compound  space group  case  functional  result  lab value
ZrPt$_5$Cu$_2$  I4/mmm  -  SevenNet-l3i5 (machine-learned potential)  elastic constant C44 85.16 GPa; Poisson's ratio (Hill average) 0.343; longitudinal speed of sound in a polycrystal 4.216 km/s; transverse speed of sound in a polycrystal 2.060 km/s; elastic Debye temperature 278.6 K  -
Ti2FeIrCo2Al2  P-4m2  -  MS-B86bl  energy of formation -0.75 eV/atom  -
Ga$_2$TeSe  P$\bar{6}$m2  P$\bar{6}$m2-ordered, unlike-pair fraction 33%  r²SCANh  calculated band gap 1.13 eV  GaTe0.5Se0.5 (alloy, monoclinic, C2/m): band gap = 1.8 eV (nanostructure, photoluminescence)
Ga$_2$Si$_2$O$_7$  C2/m  -  TPSS  mean electron mass 0.37 m_e  -
molybdenum diselenide  P2$_1$/m  -3.6% biaxial (001) strain at constant perpendicular cell length  r²SCAN+D3(BJ)  density of states within about 0.2 eV of the Fermi level 0.224 states/eV per atom; energy relative to the unstrained cell 42.30 meV/atom; mean in-plane stress, positive in tension -9.198 GPa  -
SnGeTe2  P4/mmm  -  r2SCAN  elastic constant C44 22.63 GPa; Poisson's ratio (Hill average) 0.202; longitudinal speed of sound in a polycrystal 3.875 km/s; transverse speed of sound in a polycrystal 2.369 km/s; elastic Debye temperature 252.0 K  -
CsRbMgFeH6  P3m1  -  r2SCAN  calculated band gap 2.00 eV  -
Ga2AlAs2Sb  P3m1  -  PBEsol  energy of formation -0.23 eV/atom  -